{"compound": "La3Pt4ZnCd3", "space_group": "No. 8", "method": "PET-OMAD-S (machine-learned potential)", "ΔHf [eV/atom]": -0.8}
{"compound": "SbAsTe3", "space_group": "No. 62", "system": "isolated sheet, 1 layer thick", "method": "r²SCAN+D3(BJ)-ATM", "ΔHf [eV/atom]": 0.0}
{"compound": "Mg3La2Pd2", "space_group": "No. 12", "method": "rev-vdW-DF2", "remark": "doubtful: it includes the strain energy of another functional's geometry", "ΔHf [eV/atom]": -0.5}
{"compound": "LaNiAs2", "space_group": "No. 129", "method": "r²SCAN", "ΔHf [eV/atom]": -1.0}
{"compound": "In8GaBi2", "space_group": "No. 71", "method": "r²SCAN+SOC", "ΔHf [eV/atom]": 0.0}
{"compound": "CoSeBr", "space_group": "C2/m", "method": "mBEEF", "remark": "doubtful: it includes the strain energy of another functional's geometry", "ΔHf [eV/atom]": -0.5}
{"compound": "Li4H16AsP3C4O12", "space_group": "No. 1", "method": "MACE-MPA-0+D3(BJ) (machine-learned potential)", "remark": "doubtful: the cell isn't fully relaxed", "ΔHf [eV/atom]": -1.3}
{"compound": "FeCoPt4Ni6", "space_group": "No. 71", "method": "PBEsol", "ΔHf [eV/atom]": -0.1}
{"compound": "CoAl3", "space_group": "P-3m1", "method": "HSE06", "remark": "doubtful: it includes the strain energy of another functional's geometry", "ΔHf [eV/atom]": -0.1, "experiment": "CoAl3 (phase not stated): formation enthalpy = -36.4 kcal/mol (298 K)"}
{"compound": "MgAsP", "space_group": "Pna21", "method": "HSE06", "ΔHf [eV/atom]": -0.4}
{"compound": "KNaPtAs2", "space_group": "No. 63", "method": "r²SCAN", "ΔHf [eV/atom]": -0.6}
{"compound": "HfTi3O8", "space_group": "Immm", "method": "SevenNet-l3i5 (machine-learned potential)", "ΔHf [eV/atom]": -3.1}
{"compound": "KBiSeTe", "space_group": "No. 160", "method": "HSE06", "ΔHf [eV/atom]": -0.8}
{"compound": "BaSr2Si3O9", "space_group": "R3m", "method": "HSE06", "ΔHf [eV/atom]": -2.9}
{"compound": "ordered Mg0.5Cd1.5Hf2Pt3", "space_group": "No. 6", "method": "PET-MAD-S 1.6 (machine-learned potential)", "ΔHf [eV/atom]": -0.8}
{"compound": "Na2CdBr3Cl", "space_group": "Amm2", "method": "PET-OMAD-S (machine-learned potential)", "ΔHf [eV/atom]": -1.4}
{"compound": "PtNiS4", "space_group": "No. 10", "method": "MACE-MPA-0 (machine-learned potential)", "remark": "doubtful: it includes the strain energy of another functional's geometry", "ΔHf [eV/atom]": -0.2}
{"compound": "PtCu3", "space_group": "P63/mmc", "method": "LDA", "remark": "doubtful: it includes the strain energy of another functional's geometry", "ΔHf [eV/atom]": -0.1, "experiment": "PtCu3 (Pm-3m): formation enthalpy = -43.19 kJ/mol (powder, direct synthesis calorimetry)"}
{"compound": "HfOsAs", "space_group": "No. 189", "method": "MACE-MPA-0 (machine-learned potential)", "ΔHf [eV/atom]": -0.6}
{"compound": "ordered SrMg0.8Zn0.2", "space_group": "No. 123", "method": "MACE-MPA-0 (machine-learned potential)", "ΔHf [eV/atom]": -0.1}
{"compound": "ZnSiO3", "space_group": "R3c", "method": "RPA@r²SCAN", "ΔHf [eV/atom]": -2.4, "experiment": "ZnSiO3 (phase not stated): formation enthalpy = -1260 kJ/mol (298 K)"}
{"compound": "Au5Ag2In3", "space_group": "No. 15", "method": "HSE06", "remark": "doubtful: it includes the strain energy of another functional's geometry", "ΔHf [eV/atom]": -0.1}
{"compound": "La4Ga2Al", "space_group": "No. 166", "method": "HSE06", "remark": "doubtful: it includes the strain energy of another functional's geometry", "ΔHf [eV/atom]": -0.4}
{"compound": "ordered Ba0.5Sr1.5SnO4", "space_group": "No. 8", "method": "SevenNet-l3i5 (machine-learned potential)", "ΔHf [eV/atom]": -2.4}
{"compound": "SrIrZn2", "space_group": "No. 166", "method": "MS-B86bl", "remark": "doubtful: it includes the strain energy of another functional's geometry", "ΔHf [eV/atom]": -0.2}
{"compound": "Li3PO4", "space_group": "No. 121", "method": "r²SCAN", "ΔHf [eV/atom]": -2.6, "experiment": "Li3PO4 (phase not stated): formation enthalpy = -2095.8 kJ/mol (298.15 K)"}
{"compound": "Hf3MoS4Te2Se2", "space_group": "No. 8", "method": "PET-MAD-S 1.6 (machine-learned potential)", "ΔHf [eV/atom]": -1.2}
{"compound": "Sc2InAlN4", "space_group": "P4mm", "method": "PBEsol", "ΔHf [eV/atom]": -1.2}
{"compound": "Ti2Pd3", "space_group": "No. 63", "method": "optPBE-vdW", "remark": "doubtful: it includes the strain energy of another functional's geometry", "ΔHf [eV/atom]": -0.6}
{"compound": "Rb2MgClBr3", "space_group": "No. 71", "method": "MS-B86bl", "remark": "doubtful: it includes the strain energy of another functional's geometry", "ΔHf [eV/atom]": -1.7}
{"compound": "Y5Au4Al", "space_group": "No. 123", "method": "mBEEF", "remark": "doubtful: it includes the strain energy of another functional's geometry", "ΔHf [eV/atom]": -0.9}
{"compound": "Sr2Pd3Au3Ga2", "space_group": "No. 12", "method": "MACE-MPA-0 (machine-learned potential)", "ΔHf [eV/atom]": -0.6}